{"compound": "Ge7O32Sr16V", "space_group": "#1", "method": "r2SCANh", "V/N [A^3/atom]": 14.8}
{"compound": "C11b PdZr2", "method": "DFT (r2SCAN)", "V/N [A^3/atom]": 20.0, "experiment": "volume 19.87 Å³/atom (diffraction)"}